DFT results

formula & space group & system & experiment & theory & result \\
\hline
monoclinic BeGa$_2$GeN$_4$ & Pc & - & - & r2SCAN+rVV10 & largest eigenvalue of κ$_{lat}$ (r2SCAN, phonon BTE, T = 300 K) 74.77 W/(m K); κ$_L$ enhancement of the isotopically pure crystal over natural abundance at room temperature in r2SCAN with van der Waals interactions 11.7 % \\
tetragonal Sc$_2$WO$_6$ & P4$_2$/mnm & - & - & r²SCAN & largest eigenvalue of κ$_{lat}$ (r2SCAN, phonon BTE, T = 300 K) 10.43 W/(m K); κ$_L$(isotopically pure)/κ$_L$(natural) − 1 (r2SCAN, 300 K) 0.4 % \\
MgBe2S3 & R3m & - & - & r2SCAN+rVV10 & largest eigenvalue of κ$_{lat}$ (r2SCAN, phonon BTE, T = 300 K) 9.99 W/(m K) \\
orthorhombic Al$_4$GeSiAs$_4$ & Pmn2$_1$ & - & - & r²SCAN & largest eigenvalue of κ$_{lat}$ (r2SCAN, phonon BTE, T = 300 K) 76.81 W/(m K) \\
Cs2Tl2PdSn2Te9 & P4/mbm & - & - & r2SCAN+rVV10 & largest eigenvalue of κ$_{lat}$ (r2SCAN, phonon BTE, T = 300 K) 0.36 W/(m K) \\
Ba2AlPaO6 & Fm-3m & temperature: 300 & - & r²SCAN & largest eigenvalue of κ$_{lat}$ (r2SCAN, phonon BTE, T = 300 K) 6.44 W/(m K); average LTC at room temperature excluding isotope scattering, from r2SCAN Boltzmann transport calculations 6.46 W/(m K); τ$_{4ph}$⁻¹/τ$_{tot}$⁻¹ for heat-carrying modes (r2SCAN-BTE, T = 300 K) 6.4 %; Λ at κ$_{cum}$/κ$_L$ = 0.5 (r2SCAN phonon BTE, 300 K) 16.6 nm; r2SCAN-BTE κ$_l$ ∥ a at room temperature 6.44 W/(m K); b-axis lattice thermal conductivity at room temperature from the Boltzmann transport equation with r2SCAN 6.44 W/(m K) \\
Mg3ZnS4 & P3m1 & temperature: 300, grain: 20 & - & r²SCAN & largest eigenvalue of κ$_{lat}$ (r2SCAN, phonon BTE, T = 300 K) 18.68 W/(m K); average LTC at room temperature excluding isotope scattering, from r2SCAN Boltzmann transport calculations 16.90 W/(m K); τ$_{4ph}$⁻¹/τ$_{tot}$⁻¹ for heat-carrying modes (r2SCAN-BTE, T = 300 K) 10.1 %; Λ at κ$_{cum}$/κ$_L$ = 0.5 (r2SCAN phonon BTE, 300 K) 59.5 nm; r2SCAN-BTE κ$_l$ ∥ a at room temperature 18.68 W/(m K); b-axis lattice thermal conductivity at room temperature from the Boltzmann transport equation with r2SCAN 18.68 W/(m K) \\
PdPt4S5 & P42/m & temperature: 300 & - & r²SCAN & largest eigenvalue of κ$_{lat}$ (r2SCAN, phonon BTE, T = 300 K) 42.86 W/(m K); average LTC at room temperature excluding isotope scattering, from r2SCAN Boltzmann transport calculations 44.63 W/(m K); τ$_{4ph}$⁻¹/τ$_{tot}$⁻¹ for heat-carrying modes (r2SCAN-BTE, T = 300 K) 9.0 %; Λ at κ$_{cum}$/κ$_L$ = 0.5 (r2SCAN phonon BTE, 300 K) 197.1 nm; r2SCAN-BTE κ$_l$ ∥ a at room temperature 42.86 W/(m K); b-axis lattice thermal conductivity at room temperature from the Boltzmann transport equation with r2SCAN 42.86 W/(m K) \\
TiSn2O6 & P42/mnm & temperature: 300 & - & r²SCAN & largest eigenvalue of κ$_{lat}$ (r2SCAN, phonon BTE, T = 300 K) 21.16 W/(m K); average LTC at room temperature excluding isotope scattering, from r2SCAN Boltzmann transport calculations 19.25 W/(m K); τ$_{4ph}$⁻¹/τ$_{tot}$⁻¹ for heat-carrying modes (r2SCAN-BTE, T = 300 K) 4.0 %; Λ at κ$_{cum}$/κ$_L$ = 0.5 (r2SCAN phonon BTE, 300 K) 62.9 nm; r2SCAN-BTE κ$_l$ ∥ a at room temperature 17.60 W/(m K); b-axis lattice thermal conductivity at room temperature from the Boltzmann transport equation with r2SCAN 17.60 W/(m K) \\
monoclinic La$_2$Si$_2$As$_2$P$_3$H & P2$_1$ & temperature: 300 & - & r²SCAN & largest eigenvalue of κ$_{lat}$ (r2SCAN, phonon BTE, T = 300 K) 7.76 W/(m K); average LTC at room temperature excluding isotope scattering, from r2SCAN Boltzmann transport calculations 5.14 W/(m K); τ$_{4ph}$⁻¹/τ$_{tot}$⁻¹ for heat-carrying modes (r2SCAN-BTE, T = 300 K) 5.5 %; Λ at κ$_{cum}$/κ$_L$ = 0.5 (r2SCAN phonon BTE, 300 K) 41.9 nm; r2SCAN-BTE κ$_l$ ∥ a at room temperature 5.26 W/(m K); b-axis lattice thermal conductivity at room temperature from the Boltzmann transport equation with r2SCAN 7.76 W/(m K) \\
monoclinic Ca$_2$Pb$_3$O$_8$ & C2/m & temperature: 300 & - & r²SCAN & largest eigenvalue of κ$_{lat}$ (r2SCAN, phonon BTE, T = 300 K) 9.76 W/(m K); average LTC at room temperature excluding isotope scattering, from r2SCAN Boltzmann transport calculations 5.34 W/(m K); τ$_{4ph}$⁻¹/τ$_{tot}$⁻¹ for heat-carrying modes (r2SCAN-BTE, T = 300 K) 6.0 %; Λ at κ$_{cum}$/κ$_L$ = 0.5 (r2SCAN phonon BTE, 300 K) 18.5 nm; r2SCAN-BTE κ$_l$ ∥ a at room temperature 3.69 W/(m K); b-axis lattice thermal conductivity at room temperature from the Boltzmann transport equation with r2SCAN 9.76 W/(m K) \\
trigonal CaMg$_2$N$_2$ & P-3m1 & temperature: 300 & - & r²SCAN & largest eigenvalue of κ$_{lat}$ (r2SCAN, phonon BTE, T = 300 K) 16.74 W/(m K); average LTC at room temperature excluding isotope scattering, from r2SCAN Boltzmann transport calculations 16.04 W/(m K); τ$_{4ph}$⁻¹/τ$_{tot}$⁻¹ for heat-carrying modes (r2SCAN-BTE, T = 300 K) 6.3 %; Λ at κ$_{cum}$/κ$_L$ = 0.5 (r2SCAN phonon BTE, 300 K) 27.0 nm; r2SCAN-BTE κ$_l$ ∥ a at room temperature 16.74 W/(m K); b-axis lattice thermal conductivity at room temperature from the Boltzmann transport equation with r2SCAN 16.74 W/(m K) \\
rhombohedral NaAgIn$_2$Se$_4$ & R-3m & temperature: 300 & - & r2SCAN+rVV10 & largest eigenvalue of κ$_{lat}$ (r2SCAN, phonon BTE, T = 300 K) 1.32 W/(m K); average LTC at room temperature excluding isotope scattering, from r2SCAN Boltzmann transport calculations 1.09 W/(m K); τ$_{4ph}$⁻¹/τ$_{tot}$⁻¹ for heat-carrying modes (r2SCAN-BTE, T = 300 K) 13.9 %; Λ at κ$_{cum}$/κ$_L$ = 0.5 (r2SCAN phonon BTE, 300 K) 3.2 nm; r2SCAN-BTE κ$_l$ ∥ a at room temperature 1.32 W/(m K); b-axis lattice thermal conductivity at room temperature from the Boltzmann transport equation with r2SCAN 1.32 W/(m K) \\
PtGa2Te4 & I4/m & temperature: 300 & - & r2SCAN+rVV10 & largest eigenvalue of κ$_{lat}$ (r2SCAN, phonon BTE, T = 300 K) 7.45 W/(m K); average LTC at room temperature excluding isotope scattering, from r2SCAN Boltzmann transport calculations 7.21 W/(m K); τ$_{4ph}$⁻¹/τ$_{tot}$⁻¹ for heat-carrying modes (r2SCAN-BTE, T = 300 K) 5.6 %; Λ at κ$_{cum}$/κ$_L$ = 0.5 (r2SCAN phonon BTE, 300 K) 94.0 nm; r2SCAN-BTE κ$_l$ ∥ a at room temperature 7.45 W/(m K); b-axis lattice thermal conductivity at room temperature from the Boltzmann transport equation with r2SCAN 7.45 W/(m K) \\
orthorhombic GeOsS & Pmn2$_1$ & temperature: 300 & - & r2SCAN+rVV10 & largest eigenvalue of κ$_{lat}$ (r2SCAN, phonon BTE, T = 300 K) 29.54 W/(m K); average LTC at room temperature excluding isotope scattering, from r2SCAN Boltzmann transport calculations 30.18 W/(m K); τ$_{4ph}$⁻¹/τ$_{tot}$⁻¹ for heat-carrying modes (r2SCAN-BTE, T = 300 K) 3.0 %; Λ at κ$_{cum}$/κ$_L$ = 0.5 (r2SCAN phonon BTE, 300 K) 95.7 nm; r2SCAN-BTE κ$_l$ ∥ a at room temperature 29.54 W/(m K); b-axis lattice thermal conductivity at room temperature from the Boltzmann transport equation with r2SCAN 26.92 W/(m K) \\
andalusite (Al$_2$SiO$_5$) & - & temperature: 300, grain: 20 & thermal conductivity 6.57 W/(m K) (polycrystal, 303 K, steady-state) & r²SCAN & largest eigenvalue of κ$_{lat}$ (r2SCAN, phonon BTE, T = 300 K) 14.43 W/(m K); average LTC at room temperature excluding isotope scattering, from r2SCAN Boltzmann transport calculations 11.29 W/(m K); τ$_{4ph}$⁻¹/τ$_{tot}$⁻¹ for heat-carrying modes (r2SCAN-BTE, T = 300 K) 6.4 %; Λ at κ$_{cum}$/κ$_L$ = 0.5 (r2SCAN phonon BTE, 300 K) 49.5 nm; r2SCAN-BTE κ$_l$ ∥ a at room temperature 7.43 W/(m K); b-axis lattice thermal conductivity at room temperature from the Boltzmann transport equation with r2SCAN 11.81 W/(m K) \\